Simulation summary

When In$_{4}$Ni$_{3}$Pt [R3] is calculated with MACE-MPA-0 (machine-learned potential) (remark: without LO-TO splitting), the highest-frequency Γ mode without LO–TO splitting is 184 1/cm.
When LiSbTe$_{2}$ [R3m] is calculated with PET-OMat-S (machine-learned potential) (remark: without LO-TO splitting), the highest-frequency Γ mode without LO–TO splitting is 245 1/cm.
We ran GFN1-xTB (tight binding) on Ge$_{3}$C [P2$_{1}$/m] (remark: without LO-TO splitting) and found that its highest-frequency Γ mode without LO–TO splitting is 566 1/cm.
We ran PBEsol on B2 FeCo (12 GPa) (remark: without LO-TO splitting) and found that its highest-frequency Γ mode without LO–TO splitting is 278 1/cm.
Measurements on InP (F-43m) find a highest zone-centre phonon of 304 cm⁻¹ (at room temperature, by Raman scattering, on a single crystal). When zinc-blende InP [F-43m] (-1.5% uniaxial strain along [110], other dimensions held) is calculated with Vashishta (force field) (remark: without LO-TO splitting), the highest-frequency Γ mode without LO–TO splitting is 333 1/cm.
We ran PET-OMAD-S (machine-learned potential) on HfTaC$_{2}$ [P-6m2] (remark: without LO-TO splitting) and found that its highest-frequency Γ mode without LO–TO splitting is 710 1/cm.
Experimentally, unstrained LiF (Fm-3m) has a highest zone-centre phonon of 305.2 cm⁻¹. We ran PBE on LiF (uniaxially strained by -0.5% along [001]) (remark: without LO-TO splitting) and found that its highest-frequency Γ mode without LO–TO splitting is 294 1/cm.
We ran GFN1-xTB (tight binding) on CdAgC$_{12}$ [P6/mmm] (remark: without LO-TO splitting) and found that its highest-frequency Γ mode without LO–TO splitting is 1480 1/cm.
When Ti4FeIr2Co [R-3m] is calculated with MACE-MPA-0 (machine-learned potential) (remark: without LO-TO splitting), the highest-frequency Γ mode without LO–TO splitting is 263 1/cm.
When PVO$_{4}$ [Cmmm] is calculated with PBEsol (remark: not the ground state; without LO-TO splitting), the highest-frequency Γ mode without LO–TO splitting is 860 1/cm.
We ran PET-MAD-S 1.6 (machine-learned potential) on Ti$_{3}$NbSi$_{4}$ [Pmmm] (remark: without LO-TO splitting) and found that its highest-frequency Γ mode without LO–TO splitting is 405 1/cm.
When Sc$_{2}$YN$_{3}$ [Cmcm] (uniaxially strained by -2.25% along [010]) is calculated with PET-OMat-S (machine-learned potential) (remark: without LO-TO splitting), the highest-frequency Γ mode without LO–TO splitting is 600 1/cm.
We ran PET-OMat-S (machine-learned potential) on CsPbBr2I [P4/mmm] (+1.6% biaxial strain in the (100) plane, other dimensions held) (remark: without LO-TO splitting) and found that its highest-frequency Γ mode without LO–TO splitting is 62 1/cm.
Measurements on unstrained FeSi (cubic B20, P213) find a highest zone-centre phonon of 436 cm⁻¹ (Raman scattering). We ran PBEsol on ε-FeSi (uniaxially strained by -1.5% along [111]) (remark: without LO-TO splitting) and found that its highest-frequency Γ mode without LO–TO splitting is 495 1/cm.
We ran PBEsol on Ruddlesden-Popper SnBa$_{2}$O$_{4}$ [I4/mmm] (biaxially strained by +3% in the (110) plane) (remark: without LO-TO splitting) and found that its highest-frequency Γ mode without LO–TO splitting is 594 1/cm.
We ran MACE-MPA-0 (machine-learned potential) on Sn$_{4}$NiAu$_{3}$ [Pmma] (remark: without LO-TO splitting) and found that its highest-frequency Γ mode without LO–TO splitting is 214 1/cm.
As measured, unstrained MgO (rocksalt, Fm-3m) has a highest zone-centre phonon of 396.5 cm⁻¹ (single crystal, 295 K, infrared reflectance). When wurtzite MgO [P63mc] (+2.4% uniaxial strain along [0001], other dimensions held) is calculated with PBEsol (remark: without LO-TO splitting), the highest-frequency Γ mode without LO–TO splitting is 512 1/cm.
Experiment gives unstrained ZnGeN2 (Pna21) a highest zone-centre phonon of 785.9 cm⁻¹ (single crystal, polarized micro-Raman). When ZnGeN$_{2}$ [P3m1] (uniaxially strained by +1.6% along [11-20]) is calculated with PBE (remark: without LO-TO splitting), the highest-frequency Γ mode without LO–TO splitting is 738 1/cm.
We ran PET-OMat-S (machine-learned potential) on L12 Ni$_{3}$Si (biaxially strained by -1% in the (001) plane) (remark: without LO-TO splitting) and found that its highest-frequency Γ mode without LO–TO splitting is 327 1/cm.
Measurements on unstrained ZrBaO3 (cubic perovskite, Pm-3m) find a highest zone-centre phonon of 516 cm⁻¹ (single crystal, infrared reflectivity with Kramers-Kronig analysis). We ran SevenNet-0 (machine-learned potential) on ZrBaO$_{3}$ [I4/mcm] ([001] axis strained by -1.5%, remaining dimensions unchanged) (remark: without LO-TO splitting) and found that its highest-frequency Γ mode without LO–TO splitting is 799 1/cm.
When CaMnSnO4 [Imma] is calculated with MACE-MPA-0 (machine-learned potential) (remark: without LO-TO splitting), the highest-frequency Γ mode without LO–TO splitting is 577 1/cm.
When CuTi [R-3m] is calculated with PET-OMat-S (machine-learned potential) (remark: without LO-TO splitting), the highest-frequency Γ mode without LO–TO splitting is 243 1/cm.
When HgMgSe$_{2}$ [P3m1] (uniaxially strained by -1.5% along [1-100]) is calculated with PBEsol (remark: without LO-TO splitting), the highest-frequency Γ mode without LO–TO splitting is 273 1/cm.
When Si3Ge2Sn [P3m1] (+1% biaxial strain in the (0001) plane) is calculated with GFN1-xTB (tight binding) (remark: without LO-TO splitting), the highest-frequency Γ mode without LO–TO splitting is 449 1/cm.